DFT results

When CaCu5-type LaCo5 (space group P6/mmm) is calculated with GGA-PBEsol, the volume is 13.8 Å³/atom. As measured, it has a volume of 14.96 Å³/atom (diffraction).
When Ga2AsSb (space group P3m1) is calculated with GGA-PBEsol, the volume is 25.6 Å³/atom.
When PdAsSe (space group Immm) (at 5 GPa) is calculated with PBE+D3(BJ), the volume is 17.1 Å³/atom. Experimentally, PdAsSe (P213) at ambient pressure has a volume of 18.87 Å³/atom (diffraction).
We ran GGA-PBE on LaBiFe2O6 (space group R3) (-3% biaxial strain in the (11-20) plane) and found that its volume is 12.1 Å³/atom.
When beta-PdH ((001) biaxial strain, ε = -0.8%) is calculated with WC, the volume is 8.5 Å³/atom. Measurements on unstrained PdH (Fm-3m) find a volume of 8.52 Å³/atom (diffraction).
We ran GGA-PBE on HfFe4Al8 (space group No. 139) and found that its volume is 14.0 Å³/atom.
We ran PBE+D4 on CuSe (space group P42/mmc) and found that its volume is 20.8 Å³/atom. In the lab, CuSe (P63/mmc) shows a volume of 19.31 Å³/atom (diffraction).
We ran GFN1-xTB (tight binding) on GeSi2N4 (space group No. 6) ((010) biaxial strain, ε = -1.5%) and found that its volume is 11.6 Å³/atom.
When Co4HfTiGe4 (space group Cmmm) is calculated with GGA-PBE, the volume is 14.4 Å³/atom.
We ran GGA-PBE on NaNbOH3 (space group P-1) and found that its volume is 11.9 Å³/atom.
When LiSrNiF6 (space group No. 163) is calculated with PBE+U, the volume is 13.7 Å³/atom.
When InAlGa2O6 (space group No. 146) is calculated with PET-MAD-S 1.6+D3(BJ) (machine-learned potential), the volume is 10.0 Å³/atom.
When Y3AlO6 (space group No. 146) (-1.2% axial strain in the [11-20] direction) is calculated with PET-MAD-S 1.6 (machine-learned potential), the volume is 12.6 Å³/atom.
When Al3Pt (space group No. 221) is calculated with MACE-MPA-0 (machine-learned potential), the volume is 14.8 Å³/atom.
When Ga7P4Sb3 (space group No. 8) (ordered Cm structure with 52% unlike-atom pairs) is calculated with GGA-PBE, the volume is 24.4 Å³/atom.
We ran MACE-MPA-0 (machine-learned potential) on NiAs-type NiBi (space group No. 194) ((11-20) biaxial strain, ε = -0.8%) and found that its volume is 19.8 Å³/atom.